Q: What does PBEsol give for trigonal yttrium aluminum germanide YAl2Ge2 in P-3m1?
A: The average volume per atom is 20.4 A^3/atom.
Measurements on it find a volume of 20.52 Å³/atom (diffraction).